DFT results

According to DFT-PBEsol, AgAlS2 (P3m1) (uniaxially strained by +0.75% along [0001]) has a volume of 17.9 Å³ per atom. In experiments on unstrained AgAlS2 (P3m1), the volume is 18.14 Å³/atom (diffraction).
At the DFT-r2SCAN level, PtS (P42/mmc) shows a cell parameter a of 3.496 Å, a lattice constant c of 6.112 Å, a ρ of 10.10 g cm⁻³ and an average distance from each atom to its closest neighbor of 2.322 Å. As measured, it has a = 3.47, c = 6.109 Å (tetragonal) and a density of 10.254 g/cm³ (cooperite, 298 K, X-ray diffraction).
At the DFT-PBEsol level, IrCuGa2 (P4/mmm) shows an electronic density of states near the Fermi level (within about 0.2 eV) of 0.372 states/eV per atom, a Fermi velocity averaged over the Fermi surface of 4.465 10⁵ m/s, a direction-averaged Drude plasma frequency of 4.808 eV, an ω_p (basal plane) of 4.388 eV, a Drude plasma frequency for light polarized along c of 5.554 eV and a ρ × λ (directional average) of 13.78 10⁻¹⁶ Ω m².
At the DFT-PBEsol level, tetragonal HfH2 (-0.8% (001) biaxial strain) shows a volume of 8.4 Å³ per atom. When unstrained HfH2 (I4/mmm) is measured, the volume is 8.77 Å³/atom (diffraction).